Calculated properties

Compound & Symmetry & Case & Method & Remark & Result & experimental value \\
\hline
BaSr2Ru3O9 & P4/mmm & - & GGA-PBEsol & - & E_form -1.87 eV/atom & - \\
ordered In0.5Al0.5P0.5As0.5 & Pmm2 & sheared by +3.6% between the [100] and [010] axes & GGA-PBEsol & - & electron band mass 0.10 mₑ & - \\
ordered Ga0.875Al0.125P0.375As0.625 & Cm & - & MACE-MPA-0 (machine-learned potential) & - & E_form -0.40 eV/atom & - \\
Na5NiSO2 & P4/mmm & -1% equibiaxial strain in (100) & MACE-MPA-0 (machine-learned potential) & - & total energy per atom referenced to zero strain 1.007 meV atom⁻¹; direction-averaged in-plane stress σ_ip (positive for tension) -0.839 GPa & - \\
GeZrO3 & Amm2 & - & MACE-MPA-0 (machine-learned potential) & - & V/N 14.8 A^3/atom & - \\
MgZnCrO4 & P4_322 & - & PBE+U & - & cell parameter a 6.009 Å; c lattice constant 8.479 Å & - \\
In6Te7 & P2_1/m & - & GGA-PBE & doubtful: it includes the strain energy of another functional's geometry & E_form -0.24 eV/atom & - \\
θ-Ga2Cu & - & - & WC & - & DOS within ~0.2 eV of E_F 0.333 states/eV per atom; average electron speed at the Fermi level 10.82 10⁵ m/s & - \\
tantalum pentoxide & Cmmm & - & GGA-PBEsol & - & calculated direct band gap 2.900 eV & Ta2O5 (Amm2): band gap = 4.0 eV (powder, diffuse reflectance) \\
Zr2V3N5 & R-3m & [0001] axis strained uniaxially by -0.75% & CHGNet 0.3.0 (machine-learned potential) & - & V/N 10.2 A^3/atom & - \\
Cs4HgCdTe2 & R-3m & -2% biaxial strain in the (0001) plane & GGA-PBE & - & V/N 46.2 A^3/atom & - \\
BaSe & Fm-3m & on the lattice of BaS & GW (G0W0@LDA) & - & calculated direct band gap 2.856 eV & unstrained BaSe (NaCl structure, Fm-3m): smallest direct gap = 3.66 eV (2 K, at X) \\
W2Mo2S5Se3 & Pm & +2.4% uniaxial strain along [100] & GFN1-xTB (tight binding) & - & calculated direct band gap 1.359 eV & - \\
Fe3GaC & Pm-3m & opposite spins on successive (111) layers & r²SCAN & - & V/N 11.3 A^3/atom & - \\
CaZnO2 & P-4m2 & +1.5% equibiaxial strain in (001) & MACE-MPA-0+D3(BJ) (machine-learned potential) & - & V/N 12.9 A^3/atom & - \\
delta-AuSn & P6_3/mmc & +1% equibiaxial strain in (10-10) & GGA-PBEsol & - & V/N 22.6 A^3/atom & unstrained AuSn (P63/mmc): volume = 22.35 Å³/atom (diffraction) \\